DFT results

VCoGe in P63/mmc was studied in PBEsol, where its D_calc equals 8.359 g/cc, its mean nearest-neighbour distance equals 2.409 Å, its lattice parameter a equals 4.079 Å, its lattice constant c equals 5.033 Å and its mean distance d_avg of the 14 nearest atoms from the V site equals 2.648 Å.

Ni3PdGeSi3 in Pm was studied in PBEsol, where its D_calc equals 7.091 g/cc, its mean nearest-neighbour distance equals 2.318 Å, its lattice parameter a equals 5.322 Å, its b lattice parameter equals 3.364 Å, its lattice constant c equals 5.747 Å and its β angle of the conventional unit cell equals 90.35 deg.

Within PBEsol, RbNbS3 in Amm2 is found to have a D_calc of 3.866 g/cc, a mean nearest-neighbour distance of 2.496 Å, a lattice parameter a of 4.668 Å, a b lattice parameter of 6.963 Å, a lattice constant c of 7.256 Å and an average S-site bond length (first coordination sphere) of 2.332 Å.

LaBiAl2O6 in P4/mmm was studied in PBE, where its D_calc equals 7.521 g/cc, its mean nearest-neighbour distance equals 2.056 Å, its lattice parameter a equals 3.804 Å, its lattice constant c equals 7.596 Å and its mean distance d_avg of the 12 nearest atoms from the Bi site equals 2.690 Å.

zinc blende gallium(III) antimonide ((001) biaxial strain, ε = +1%) was studied in PBEsol, where its D_calc equals 5.511 g/cc, its mean nearest-neighbour distance equals 2.656 Å, its smallest first-neighbour distance of antimony equals 2.656 Å, its longest Sb bond length in the first coordination shell equals 2.656 Å and its out-of-plane strain ε_⊥ for the (001) orientation equals -0.887 %. Measurements on unstrained GaSb (F-43m) find a density of 5.6137 g/cm³ (single crystal, 298 K).

Nb4Pd3P8 in P-4m2 was studied in PBE, where its D_calc equals 6.734 g/cc, its mean nearest-neighbour distance equals 2.516 Å, its lattice parameter a equals 3.596 Å, its lattice constant c equals 17.90 Å and its average Pd-site bond length (first coordination sphere) equals 2.498 Å.

Sn2GeC in Pmm2 was studied in PBEsol, where its D_calc equals 6.355 g/cc, its mean nearest-neighbour distance equals 2.235 Å, its lattice constant c equals 5.973 Å and its mean distance d_avg of the 4 nearest atoms from the C site equals 2.150 Å.

In2GaAlP4 in P3m1 (P3m1 site ordering, fraction of unlike pairs = 30%) was studied in PBE, where its D_calc equals 3.966 g/cc, its mean nearest-neighbour distance equals 2.441 Å, its lattice parameter a equals 4.040 Å and its lattice constant c equals 26.66 Å.

tritin tetranitride in P31c was studied in PBEsol, where its D_calc equals 5.790 g/cc, its mean nearest-neighbour distance equals 2.030 Å, its lattice parameter a equals 9.105 Å, its lattice constant c equals 6.586 Å and its mean distance d_avg of the 4 nearest atoms from the Sn site equals 2.041 Å. When Sn3N4 (γ, spinel, Fd-3m) is measured, the density is 7.42 g/cm³.

Within PBEsol, Cd4HgSe5 in I-4 is found to have a D_calc of 6.140 g/cc, a mean nearest-neighbour distance of 2.635 Å, a lattice parameter a of 9.633 Å, a lattice constant c of 6.092 Å and a mean distance d_avg of the 4 nearest atoms from the Se site of 2.638 Å.

Within r2SCAN, TaNb2AsO10 in Pm is found to have a D_calc of 5.368 g/cc, a mean nearest-neighbour distance of 1.828 Å, a lattice parameter a of 3.910 Å, a b lattice parameter of 3.767 Å, a lattice constant c of 12.64 Å and a β angle of the conventional unit cell of 90.03 deg.

Within PBE, HfV3O8 in Pm is found to have a D_calc of 3.755 g/cc, a mean nearest-neighbour distance of 1.816 Å, a lattice parameter a of 5.938 Å, a b lattice parameter of 3.824 Å, a lattice constant c of 8.947 Å and a β angle of the conventional unit cell of 91.13 deg.

Zr3TiSe8 in Amm2 was studied in PBE, where its D_calc equals 4.479 g/cc, its mean nearest-neighbour distance equals 2.574 Å, its lattice parameter a equals 5.317 Å, its b lattice parameter equals 7.489 Å, its lattice constant c equals 17.75 Å and its mean distance d_avg of the 2 nearest atoms from the Se site equals 2.618 Å.

Within PBE, NbHf2MoC4 in Cmm2 is found to have a D_calc of 10.22 g/cc, a mean nearest-neighbour distance of 2.236 Å, a lattice parameter a of 5.759 Å, a b lattice parameter of 6.214 Å, a lattice constant c of 5.391 Å and a mean distance d_avg of the 6 nearest atoms from the Hf site of 2.361 Å.

Within PBEsol, γ-nickel is found to have a D_calc of 9.390 g/cc, a mean nearest-neighbour distance of 2.448 Å, a lattice parameter a of 3.463 Å and a mean distance d_avg of the 12 nearest atoms from the Ni site of 2.448 Å. In experiments on it, the density is 8.91 g/cm³ (fcc, 298 K) and a = 3.517 Å (fcc).

Within PBE, CaLaFe2O6 in Fm-3m is found to have a D_calc of 5.760 g/cc, a mean nearest-neighbour distance of 2.068 Å, a lattice parameter a of 7.640 Å and a mean distance d_avg of the 6 nearest atoms from the Fe site of 1.910 Å.

Within r2SCAN, PbFCl-type BaFCl is found to have a D_calc of 4.551 g/cc, a mean nearest-neighbour distance of 2.839 Å, a lattice parameter a of 4.400 Å, a lattice constant c of 7.228 Å and a mean distance d_avg of the 4 nearest atoms from the Ba site of 2.649 Å. In experiments on it, the density is 4.51 g/cm³ (tetragonal, 291 K) and a = 4.394 Å.

Ga4AlP2As3 in I-4m2 was studied in PBEsol, where its D_calc equals 4.547 g/cc, its mean nearest-neighbour distance equals 2.402 Å, its lattice parameter a equals 3.940 Å, its lattice constant c equals 27.88 Å and its mean distance d_avg of the 4 nearest atoms from the Ga site equals 2.407 Å.

Within PBE, zirconium(IV) silicate in F-43m is found to have a D_calc of 2.137 g/cc, a mean nearest-neighbour distance of 1.688 Å, a lattice parameter a of 8.290 Å and a mean distance d_avg of the 4 nearest atoms from the Zr site of 1.955 Å. Experimentally, ZrSiO4 (phase not stated) has a density of 4.68 g/cm³.

YAg3Si2 in P6/mmm was studied in PBEsol, where its D_calc equals 7.154 g/cc, its mean nearest-neighbour distance equals 2.696 Å, its lattice parameter a equals 5.545 Å, its lattice constant c equals 4.085 Å and its mean distance d_avg of the 18 nearest atoms from the Y site equals 3.363 Å.

GeSi5C6 in P3m1 was studied in PBE, where its D_calc equals 3.637 g/cc, its mean nearest-neighbour distance equals 1.905 Å, its lattice parameter a equals 3.129 Å, its lattice constant c equals 15.36 Å and its mean distance d_avg of the 4 nearest atoms from the Ge site equals 1.962 Å.

Within LDA, rock salt silver monochloride in Fm-3m ((001) biaxial strain, ε = +1%) is found to have a D_calc of 6.143 g/cc, a mean nearest-neighbour distance of 2.649 Å, a smallest first-neighbour distance of chlorine of 2.649 Å, a longest Cl bond length in the first coordination shell of 2.704 Å and an out-of-plane strain ε_⊥ for the (001) orientation of -1.059 %. In the lab, unstrained AgCl (cerargyrite, Fm-3m) shows a density of 5.6 g/cm³.

L11 NiCu in R-3m was studied in PBEsol, where its D_calc equals 9.371 g/cc, its mean nearest-neighbour distance equals 2.476 Å, its lattice parameter a equals 2.476 Å, its lattice constant c equals 12.24 Å and its mean distance d_avg of the 12 nearest atoms from the Ni site equals 2.483 Å.

Within PBE, CoNi3W8 in Pm-3m is found to have a D_calc of 14.67 g/cc, a mean nearest-neighbour distance of 2.494 Å, a lattice parameter a of 5.779 Å and a mean distance d_avg of the 4 nearest atoms from the W site of 2.503 Å.

Within PBE, simple cubic germanium is found to have a D_calc of 6.056 g/cc, a mean nearest-neighbour distance of 2.710 Å, a lattice parameter a of 2.711 Å and a mean distance d_avg of the 3 nearest atoms from the Ge site of 2.710 Å. Experiment gives Ge (Fd-3m) a density of 5.323 g/cm³ (at STP).

Within PBE, Ru4Co3Ni in P4/mmm is found to have a D_calc of 10.62 g/cc, a mean nearest-neighbour distance of 2.535 Å, a lattice parameter a of 3.030 Å, a lattice constant c of 10.89 Å and a mean distance d_avg of the 8 nearest atoms from the Ru site of 2.539 Å.

Within rev-vdW-DF2, Ge2SbAlTe5 in P3m1 (P3m1 site ordering, fraction of unlike pairs = 30%) is found to have a D_calc of 6.013 g/cc, a mean nearest-neighbour distance of 2.905 Å, a lattice parameter a of 4.173 Å and a lattice constant c of 34.13 Å.

Within PBE, tungsten diphosphide in P63/mmc is found to have a D_calc of 8.105 g/cc, a mean nearest-neighbour distance of 2.264 Å, a lattice parameter a of 3.385 Å, a lattice constant c of 10.15 Å and an average P-site bond length (first coordination sphere) of 2.180 Å. In experiments on WP2 (phase not stated), the density is 9.17 g/cm³ (X-ray).

cubic rubidium germanium tribromide was studied in PBE, where its D_calc equals 3.834 g/cc, its mean nearest-neighbour distance equals 3.013 Å, its lattice parameter a equals 5.564 Å and its mean distance d_avg of the 6 nearest atoms from the Ge site equals 2.782 Å.

Within LDA, ditantalum pentoxide in Cmmm is found to have a D_calc of 7.705 g/cc, a mean nearest-neighbour distance of 1.927 Å, a lattice parameter a of 3.822 Å, a b lattice parameter of 12.95 Å, a lattice constant c of 3.849 Å and a minimum Ta–neighbor distance d_min of 1.895 Å. In the lab, Ta2O5 (α, tetragonal) shows a density of 8.53 g/cm³ (X-ray).

Within PBE, B2 WMo ((001) biaxial strain, ε = +0.75%) is found to have a D_calc of 14.46 g/cc, a mean nearest-neighbour distance of 2.753 Å, a smallest first-neighbour distance of tungsten of 2.753 Å, a longest W bond length in the first coordination shell of 2.753 Å and an out-of-plane strain ε_⊥ for the (001) orientation of -0.527 %.

Within PBEsol, TiTaNbC3 in P-3m1 (P-3m1 order with 0% unlike pairs) is found to have a D_calc of 9.309 g/cc, a mean nearest-neighbour distance of 2.192 Å, a lattice parameter a of 3.113 Å and a lattice constant c of 15.21 Å.